hexagonal rhenium diboride
functional: LDA
V/N: 8.8 Å³ per atom
experimental value: volume 9.08 Å³/atom (diffraction)

zinc blende cadmium selenide
functional: OFR2
second-order elastic constant C33: 63.5 GPa
second-order elastic constant C44: 21.5 GPa
second-order elastic constant C66: 21.5 GPa

L12 FePd3 (Pm-3m)
functional: PBEsol
V/N: 14.0 Å³ per atom

EuO (Fm-3m)
functional: r2SCAN0
net spin moment: 3.50 μ_B/atom
experimental value: saturation moment per atom 3.4 μB (rock-salt)

monoclinic lithium metaborate, on the r2SCAN structure
functional: diffusion Monte Carlo
binding energy per atom relative to free atoms: 5.91 eV per atom

InNaSe2 (R-3m, no. 166), on the r2SCAN structure
functional: QSGW
calculated VBM–CBM gap: 2.64 eV

hcp thulium (P63/mmc, no. 194)
functional: vdW-DF2
second-order elastic constant C33: 88.2 GPa
second-order elastic constant C44: 27.4 GPa
second-order elastic constant C66: 27.6 GPa
experimental value: C33 81.5 GPa (ultrasonic velocities at room temperature), C44 28.2 GPa (ultrasonic velocities at room temperature)

CsGeB3O7 (Pna21)
functional: PBE+D3
V/N: 13.9 Å³ per atom
experimental value: volume 13.69 Å³/atom (293 K, diffraction)

NiDySb (F-43m, no. 216)
functional: r2SCAN+D3
remark: 4f levels left out
calculated VBM–CBM gap: 0.43 eV
experimental value: band gap 0.13 eV (quoted experiment)

pyrite FeS2 (Pa-3)
functional: PBE+U
remark: of the electrons alone, at long wavelengths
real part of the refractive index: 3.02
birefringence δ: 0.122
experimental value: refractive index 2.6 (at 550 nm)

Ga3CuK2Se6 (C2/c, no. 15)
functional: PBE+D3
lattice parameter a: 10.996 angstrom
unit cell dimension b: 11.016 angstrom
lattice parameter c: 20.739 angstrom
lattice angle β: 97.69 °

AlTi2N (P63/mmc, no. 194)
functional: BEEF-vdW
second-order elastic constant C33: 291 GPa
second-order elastic constant C44: 128 GPa
second-order elastic constant C66: 121 GPa

Sr2InNbO6 (P21/c)
functional: r2SCAN
electronic part of the relative permittivity (ε_el): 4.33

ilmenite sodium bismuthate
functional: r2SCAN
binding energy per atom relative to free atoms: 3.65 eV per atom

SiI4 (Pa-3)
functional: r2SCAN+D4
lattice parameter a: 12.016 angstrom
experimental value: a = 12.01 Å (cubic)

chlorargyrite (silver chloride)
functional: RPBE
shear modulus (isotropic average): 3.95 GPa
E_iso: 11.3 GPa
ν (polycrystalline): 0.436
second-order elastic constant C11: 31.8 GPa
second-order elastic constant C12: 28.6 GPa
second-order elastic constant C13: 28.6 GPa
experimental value: shear modulus 7.1 GPa, Young's modulus 19.99 GPa (single crystal), Poisson's ratio 0.41 (cerargyrite), C11 58.6 GPa (295 K), C12 36.11 GPa (NaCl type, single crystal, 300 K, adiabatic)